Relaxed structures from a DFT study of S on Se's site in PbSe (Fm-3m)

They can include metastable forms and reference structures, such as a clean host or a free molecule. Learned potentials proposed many of the starting structures, and made any amorphous part.

A periodic cell (Pb27SSe26), relaxed in r2SCAN+rVV10:
54
Lattice="9.2109 0 -9.2109 0 9.2109 -9.2109 9.2109 9.2109 0" pbc="T T T"
Pb 12.231 9.242 -15.402
Pb 15.208 12.274 -15.399
Se 9.275 9.22 -15.296
S 12.358 12.291 -15.283
Se 15.406 15.364 -15.295
Pb 12.237 12.272 -12.426
Pb 9.159 9.208 -12.336
Pb 15.299 15.35 -12.336
Se 9.27 6.154 -12.229
Se 6.201 9.229 -12.227
Se 12.342 9.222 -12.231
Se 9.281 12.294 -12.228
Se 15.411 12.296 -12.228
Se 12.343 15.361 -12.232
Pb 9.158 6.129 -9.263
Pb 6.085 9.207 -9.263
Pb 12.227 9.205 -9.264
Pb 9.16 12.275 -9.264
Pb 15.286 12.275 -9.266
Pb 12.225 15.334 -9.267
Se 9.274 3.081 -9.154
Pb 12.231 3.06 -9.24
Se 6.198 6.154 -9.159
Se 12.341 6.152 -9.152
Se 3.13 9.218 -9.153
Se 9.269 9.222 -9.159
Se 15.411 9.225 -9.16
Se 12.337 12.289 -9.159
Se 9.271 15.365 -9.155
Se 6.202 12.296 -9.148
Pb 9.179 3.061 -6.191
Pb 6.083 6.134 -6.197
Pb 12.227 6.076 -6.192
Pb 9.158 9.206 -6.197
Pb 15.294 9.202 -6.199
Pb 12.219 12.267 -6.204
Pb 9.154 15.337 -6.194
Se 6.228 3.082 -6.091
Se 3.129 6.175 -6.087
Se 9.275 6.154 -6.086
Se 6.196 9.225 -6.086
Se 12.341 9.195 -6.087
Se 9.27 12.292 -6.09
Pb 6.087 3.068 -3.126
Pb 3.014 6.131 -3.127
Pb 9.161 6.131 -3.121
Pb 6.087 9.201 -3.126
Pb 12.223 9.2 -3.128
Pb 9.157 12.275 -3.136
Se 3.127 3.079 -2.99
Se 6.201 6.153 -3.016
Se 9.269 9.223 -3.017
Pb 6.09 6.133 -0.051
Pb 9.16 9.205 -0.05

A periodic cell (Pb27SSe26, charge +2), relaxed in r2SCAN+rVV10:
54
Lattice="9.2109 0 -9.2109 0 9.2109 -9.2109 9.2109 9.2109 0" pbc="T T T"
Se 9.199 9.2 -15.352
Pb 12.256 9.231 -15.358
S 13.102 13.148 -15.366
Pb 9.143 12.21 -15.348
Se 14.777 14.708 -15.349
Pb 15.333 18.354 -15.35
Se 9.214 6.146 -12.284
Se 6.155 9.174 -12.29
Pb 9.222 9.204 -12.261
Se 12.306 9.28 -12.304
Se 15.383 12.226 -12.282
Se 9.238 12.293 -12.3
Pb 12.361 12.383 -12.275
Se 12.275 15.433 -12.296
Pb 9.261 3.079 -12.224
Pb 12.255 6.225 -12.215
Pb 6.204 12.22 -12.2
Pb 15.326 15.292 -12.234
Pb 9.181 15.358 -12.227
Pb 9.166 6.136 -9.268
Pb 6.138 9.141 -9.257
Pb 12.273 9.291 -9.272
Pb 15.383 12.199 -9.274
Pb 9.245 12.271 -9.274
Se 12.298 12.347 -9.28
Pb 12.223 15.418 -9.299
Se 9.206 3.068 -9.213
Pb 12.339 3.159 -9.201
Se 6.101 6.067 -9.228
Se 12.247 6.206 -9.205
Se 15.327 9.141 -9.193
Se 9.191 9.196 -9.197
Se 3.058 9.253 -9.203
Se 6.151 12.207 -9.201
Se 9.175 15.338 -9.194
Pb 6.115 6.042 -6.165
Pb 11.93 6.524 -6.152
Se 9.389 12.298 -6.151
Se 6.288 2.817 -6.147
Pb 3.082 3.136 -6.102
Se 9.031 6.104 -6.135
Pb 0.029 6.169 -6.149
Se 2.897 6.368 -6.142
Se 6.109 8.932 -6.137
Pb 9.202 9.199 -6.142
Se 12.3 9.473 -6.144
Pb 6.463 11.86 -6.12
Se 6.131 6.084 -3.061
Se 9.229 9.225 -3.091
Pb 3.078 0.071 -3.014
Se 3.102 3.147 -2.999
Pb 6.149 9.133 -3.017
Pb 6.085 6.064 -0.059
Pb 9.206 9.222 -0.017

A periodic cell (Pb27SSe26), relaxed in r2SCAN+rVV10:
54
Lattice="9.2109 0 -9.2109 0 9.2109 -9.2109 9.2109 9.2109 0" pbc="T T T"
Pb 12.279 12.281 -18.36
Se 9.22 9.212 -15.352
Pb 12.279 9.268 -15.356
Pb 9.26 12.279 -15.357
S 12.289 12.279 -15.353
Pb 15.287 12.282 -15.35
Pb 12.278 15.294 -15.354
Se 15.353 15.352 -15.35
Se 9.217 6.146 -12.282
Se 6.148 9.213 -12.279
Pb 9.212 9.212 -12.287
Se 12.288 9.213 -12.287
Se 9.221 12.282 -12.283
Pb 12.282 12.28 -12.335
Se 15.354 12.283 -12.28
Pb 15.354 15.35 -12.285
Se 12.29 15.352 -12.286
Se 9.215 3.073 -9.211
Se 6.146 6.142 -9.209
Pb 9.208 6.14 -9.215
Se 12.284 6.141 -9.203
Se 3.075 9.211 -9.206
Pb 6.141 9.212 -9.214
Se 9.218 9.212 -9.211
Pb 12.283 9.215 -9.211
Se 15.356 9.213 -9.211
Se 6.143 12.282 -9.205
Pb 9.215 12.282 -9.213
Se 12.288 12.281 -9.228
Pb 15.345 12.284 -9.21
Pb 12.284 15.347 -9.213
Se 9.218 15.352 -9.209
Se 6.164 3.071 -6.142
Pb 6.136 6.135 -6.143
Se 9.22 6.14 -6.14
Se 3.077 6.16 -6.14
Se 6.142 9.213 -6.141
Pb 9.214 9.21 -6.144
Se 12.286 9.186 -6.14
Pb 15.343 9.212 -6.141
Se 9.202 12.282 -6.139
Pb 12.279 12.279 -6.139
Pb 9.211 15.347 -6.145
Pb 0.003 3.074 -3.078
Se 3.078 3.073 -3.056
Pb 6.138 3.07 -3.074
Pb 3.069 6.138 -3.077
Se 6.145 6.141 -3.069
Pb 9.211 6.138 -3.076
Pb 6.14 9.211 -3.076
Se 9.218 9.217 -3.071
Pb 12.284 9.213 -3.079
Pb 0 0.002 -0.004
Pb 6.139 6.139 -0.003

A periodic cell (Pb64SSe63), relaxed in r2SCAN+rVV10:
128
Lattice="-12.2813 0 12.2813 0 12.2813 12.2813 -12.2813 12.2813 0" pbc="T T T"
Pb -3.069 3.071 0.004
Pb -6.14 6.142 0.001
Pb -9.209 9.214 0.006
Pb -3.069 0.003 3.072
Pb -6.137 3.071 3.074
Se -3.037 3.07 3.072
Pb -9.21 6.145 3.073
Se -6.14 6.14 3.073
Pb -3.068 6.138 3.072
Pb -12.275 9.213 3.072
Se -9.21 9.237 3.072
Pb -6.145 9.217 3.072
Se -12.278 12.289 3.071
Pb -9.208 3.071 6.15
Se -6.139 3.071 6.143
Pb -12.279 6.142 6.143
Se -9.208 6.14 6.143
Pb -6.137 6.142 6.144
Se -3.067 6.141 6.142
Pb -15.35 9.211 6.141
Se -12.279 9.211 6.141
Pb -9.209 9.215 6.137
Se -6.139 9.211 6.142
Pb -3.069 9.211 6.142
Pb -18.419 12.282 6.143
Se -15.349 12.282 6.141
Pb -12.28 12.28 6.145
Se -9.21 12.288 6.142
Pb -6.138 12.281 6.141
Pb -15.347 15.352 6.139
Se -12.275 15.351 6.136
Pb -12.279 18.424 6.145
Pb -9.209 0.006 9.214
Pb -12.275 3.071 9.214
Se -9.21 3.071 9.243
Pb -15.35 6.141 9.212
Se -12.28 6.141 9.212
Pb -9.209 6.135 9.216
Se -6.139 6.141 9.214
Pb -18.421 9.211 9.212
Se -15.35 9.212 9.212
Pb -12.28 9.211 9.212
Se -9.21 9.211 9.212
Pb -6.139 9.211 9.212
Se -3.069 9.211 9.212
Se -18.42 12.281 9.213
Pb -15.35 12.282 9.212
Se -12.279 12.281 9.212
Pb -9.209 12.286 9.21
Se -6.139 12.282 9.212
Pb -3.069 12.282 9.212
Pb -18.426 15.352 9.219
Se -15.351 15.352 9.213
Pb -12.275 15.352 9.209
Se -9.209 15.352 9.183
Pb -6.144 15.352 9.207
Pb -15.35 18.422 9.212
Se -12.279 18.423 9.212
Pb -9.209 18.418 9.209
Pb -12.279 21.493 9.212
Se -12.275 3.069 12.29
Se -15.351 6.141 12.283
Pb -12.282 6.144 12.28
Se -9.21 6.135 12.286
Se -18.421 9.211 12.283
Pb -15.351 9.211 12.283
Se -12.28 9.212 12.283
Pb -9.209 9.208 12.288
Se -6.14 9.211 12.283
Pb -3.07 9.211 12.283
Se -21.492 12.288 12.285
Pb -18.419 12.281 12.284
Se -15.35 12.281 12.282
Pb -12.281 12.281 12.282
Se -9.21 12.283 12.284
Pb -6.139 12.281 12.282
Se -3.069 12.282 12.283
Pb -0.001 12.277 12.279
Pb -21.49 15.352 12.343
Se -18.427 15.352 12.288
Pb -15.357 15.352 12.29
Se -12.279 15.352 12.284
Pb -9.211 15.352 12.279
Se -6.142 15.352 12.285
Pb -18.419 18.423 12.284
Se -15.35 18.423 12.282
Pb -12.281 18.422 12.282
Se -9.21 18.421 12.284
Se -12.28 21.492 12.283
Se -12.278 6.134 15.353
Se -15.351 9.211 15.353
Pb -12.275 9.209 15.353
Se -9.21 9.184 15.353
Pb -21.489 12.339 15.354
Se -18.422 12.286 15.353
Pb -15.355 12.289 15.353
Se -12.279 12.283 15.353
Pb -9.21 12.277 15.354
Se -6.14 12.283 15.353
Pb -24.51 15.352 15.354
S -21.494 15.352 15.352
Pb -18.486 15.352 15.354
Se -15.378 15.352 15.355
Pb -12.289 15.352 15.352
Se -9.211 15.351 15.355
Pb -21.491 18.365 15.356
Se -18.422 18.417 15.353
Pb -15.356 18.415 15.353
Se -12.279 18.421 15.353
Pb -18.426 21.487 15.353
Se -15.351 21.492 15.353
Se -12.279 9.211 18.423
Se -15.349 12.282 18.423
Pb -12.279 12.281 18.423
Se -9.208 12.283 18.423
Pb -21.491 15.352 18.366
Se -18.425 15.351 18.42
Pb -15.356 15.352 18.417
Se -12.278 15.352 18.422
Se -21.491 18.416 18.424
Pb -18.42 18.422 18.423
Se -15.349 18.422 18.424
Pb -21.49 21.487 18.418
Se -18.42 21.493 18.423
Se -12.28 12.282 21.493
Se -15.35 15.352 21.493
Se -18.42 18.422 21.494
Se -21.491 21.493 21.494

A periodic cell (Pb27SSe26), relaxed in HSE06:
54
Lattice="9.2109 0 -9.2109 0 9.2109 -9.2109 9.2109 9.2109 0" pbc="T T T"
Pb 12.231 9.242 -15.402
Pb 15.208 12.274 -15.399
Se 9.275 9.22 -15.296
S 12.358 12.291 -15.283
Se 15.406 15.364 -15.295
Pb 12.237 12.272 -12.426
Pb 9.159 9.208 -12.336
Pb 15.299 15.35 -12.336
Se 9.27 6.154 -12.229
Se 6.201 9.229 -12.227
Se 12.342 9.222 -12.231
Se 9.281 12.294 -12.228
Se 15.411 12.296 -12.228
Se 12.343 15.361 -12.232
Pb 9.158 6.129 -9.263
Pb 6.085 9.207 -9.263
Pb 12.227 9.205 -9.264
Pb 9.16 12.275 -9.264
Pb 15.286 12.275 -9.266
Pb 12.225 15.334 -9.267
Se 9.274 3.081 -9.154
Pb 12.231 3.06 -9.24
Se 6.198 6.154 -9.159
Se 12.341 6.152 -9.152
Se 3.13 9.218 -9.153
Se 9.269 9.222 -9.159
Se 15.411 9.225 -9.16
Se 12.337 12.289 -9.159
Se 9.271 15.365 -9.155
Se 6.202 12.296 -9.148
Pb 9.179 3.061 -6.191
Pb 6.083 6.134 -6.197
Pb 12.227 6.076 -6.192
Pb 9.158 9.206 -6.197
Pb 15.294 9.202 -6.199
Pb 12.219 12.267 -6.204
Pb 9.154 15.337 -6.194
Se 6.228 3.082 -6.091
Se 3.129 6.175 -6.087
Se 9.275 6.154 -6.086
Se 6.196 9.225 -6.086
Se 12.341 9.195 -6.087
Se 9.27 12.292 -6.09
Pb 6.087 3.068 -3.126
Pb 3.014 6.131 -3.127
Pb 9.161 6.131 -3.121
Pb 6.087 9.201 -3.126
Pb 12.223 9.2 -3.128
Pb 9.157 12.275 -3.136
Se 3.127 3.079 -2.99
Se 6.201 6.153 -3.016
Se 9.269 9.223 -3.017
Pb 6.09 6.133 -0.051
Pb 9.16 9.205 -0.05

A periodic cell (Pb27SSe26, charge +2), relaxed in HSE06:
54
Lattice="9.2109 0 -9.2109 0 9.2109 -9.2109 9.2109 9.2109 0" pbc="T T T"
Se 9.2 9.2 -15.353
Pb 12.247 9.197 -15.355
S 13.108 13.157 -15.365
Pb 15.338 18.394 -15.351
Se 14.763 14.692 -15.349
Se 9.21 6.144 -12.283
Se 6.152 9.171 -12.288
Pb 9.218 9.204 -12.256
Se 12.303 9.277 -12.3
Se 15.377 12.226 -12.285
Se 9.236 12.292 -12.291
Se 12.27 15.426 -12.301
Pb 9.259 3.072 -12.217
Pb 12.246 6.231 -12.208
Pb 6.212 12.211 -12.198
Pb 12.367 12.382 -12.248
Pb 15.317 15.287 -12.216
Pb 9.178 15.358 -12.222
Pb 9.167 6.136 -9.27
Pb 6.139 9.143 -9.262
Pb 12.275 9.286 -9.279
Pb 15.392 12.196 -9.279
Pb 9.247 12.271 -9.278
Se 12.295 12.345 -9.272
Pb 12.218 15.423 -9.299
Se 9.21 3.066 -9.216
Pb 12.351 3.164 -9.232
Se 6.099 6.067 -9.226
Se 12.25 6.203 -9.203
Se 15.326 9.142 -9.197
Se 9.193 9.197 -9.195
Se 3.057 9.253 -9.201
Se 6.152 12.211 -9.199
Se 9.174 15.337 -9.202
Se 6.285 2.826 -6.15
Pb 6.137 6.071 -6.167
Pb 0.066 6.173 -6.154
Pb 11.945 6.514 -6.153
Se 9.387 12.295 -6.156
Pb 9.113 2.993 -6.132
Pb 3.061 3.111 -6.1
Se 9.04 6.113 -6.129
Se 2.903 6.364 -6.135
Se 6.114 8.948 -6.137
Pb 9.201 9.198 -6.141
Se 12.303 9.466 -6.146
Pb 6.458 11.883 -6.12
Se 6.13 6.084 -3.063
Se 9.227 9.222 -3.091
Pb 3.071 0.068 -3.007
Se 3.102 3.147 -3.01
Pb 6.146 9.137 -3.015
Pb 6.081 6.063 -0.073
Pb 9.207 9.222 -0.026

A periodic cell (Pb27SSe26), relaxed in DD-RSH-CAM:
54
Lattice="9.2109 0 -9.2109 0 9.2109 -9.2109 9.2109 9.2109 0" pbc="T T T"
Pb 12.231 9.242 -15.402
Pb 15.208 12.274 -15.399
Se 9.275 9.22 -15.296
S 12.358 12.291 -15.283
Se 15.406 15.364 -15.295
Pb 12.237 12.272 -12.426
Pb 9.159 9.208 -12.336
Pb 15.299 15.35 -12.336
Se 9.27 6.154 -12.229
Se 6.201 9.229 -12.227
Se 12.342 9.222 -12.231
Se 9.281 12.294 -12.228
Se 15.411 12.296 -12.228
Se 12.343 15.361 -12.232
Pb 9.158 6.129 -9.263
Pb 6.085 9.207 -9.263
Pb 12.227 9.205 -9.264
Pb 9.16 12.275 -9.264
Pb 15.286 12.275 -9.266
Pb 12.225 15.334 -9.267
Se 9.274 3.081 -9.154
Pb 12.231 3.06 -9.24
Se 6.198 6.154 -9.159
Se 12.341 6.152 -9.152
Se 3.13 9.218 -9.153
Se 9.269 9.222 -9.159
Se 15.411 9.225 -9.16
Se 12.337 12.289 -9.159
Se 9.271 15.365 -9.155
Se 6.202 12.296 -9.148
Pb 9.179 3.061 -6.191
Pb 6.083 6.134 -6.197
Pb 12.227 6.076 -6.192
Pb 9.158 9.206 -6.197
Pb 15.294 9.202 -6.199
Pb 12.219 12.267 -6.204
Pb 9.154 15.337 -6.194
Se 6.228 3.082 -6.091
Se 3.129 6.175 -6.087
Se 9.275 6.154 -6.086
Se 6.196 9.225 -6.086
Se 12.341 9.195 -6.087
Se 9.27 12.292 -6.09
Pb 6.087 3.068 -3.126
Pb 3.014 6.131 -3.127
Pb 9.161 6.131 -3.121
Pb 6.087 9.201 -3.126
Pb 12.223 9.2 -3.128
Pb 9.157 12.275 -3.136
Se 3.127 3.079 -2.99
Se 6.201 6.153 -3.016
Se 9.269 9.223 -3.017
Pb 6.09 6.133 -0.051
Pb 9.16 9.205 -0.05

A periodic cell (Pb27SSe26, charge +2), relaxed in DD-RSH-CAM:
54
Lattice="9.2109 0 -9.2109 0 9.2109 -9.2109 9.2109 9.2109 0" pbc="T T T"
Se 9.201 9.2 -15.353
Pb 12.247 9.219 -15.356
S 13.11 13.157 -15.371
Pb 15.341 18.369 -15.351
Pb 9.132 12.205 -15.344
Se 14.766 14.696 -15.343
Se 9.215 6.144 -12.283
Se 6.154 9.174 -12.291
Pb 9.22 9.205 -12.256
Se 12.305 9.278 -12.303
Se 15.378 12.227 -12.287
Se 9.238 12.293 -12.293
Pb 12.366 12.381 -12.264
Se 12.274 15.427 -12.304
Pb 9.26 3.073 -12.222
Pb 12.251 6.229 -12.214
Pb 6.21 12.214 -12.204
Pb 15.322 15.291 -12.226
Pb 9.181 15.358 -12.224
Pb 9.165 6.135 -9.267
Pb 6.137 9.141 -9.259
Pb 12.274 9.286 -9.276
Pb 15.387 12.197 -9.273
Pb 9.244 12.271 -9.276
Se 12.292 12.345 -9.274
Pb 12.219 15.42 -9.293
Se 9.207 3.066 -9.217
Pb 12.345 3.159 -9.213
Se 6.099 6.066 -9.226
Se 12.249 6.203 -9.201
Se 15.325 9.141 -9.194
Se 9.192 9.197 -9.193
Se 3.056 9.251 -9.199
Se 6.149 12.21 -9.195
Se 9.173 15.337 -9.199
Se 6.296 2.818 -6.151
Pb 6.119 6.051 -6.169
Pb 0.044 6.174 -6.153
Pb 11.942 6.517 -6.154
Se 9.393 12.298 -6.158
Pb 3.078 3.13 -6.098
Se 9.032 6.109 -6.127
Se 2.891 6.372 -6.134
Se 6.108 8.94 -6.136
Pb 9.201 9.198 -6.141
Se 12.307 9.47 -6.146
Pb 6.462 11.879 -6.119
Se 6.133 6.085 -3.065
Se 9.229 9.223 -3.093
Pb 3.074 0.069 -3.011
Se 3.102 3.148 -3.006
Pb 6.147 9.137 -3.017
Pb 6.079 6.062 -0.064
Pb 9.205 9.221 -0.026
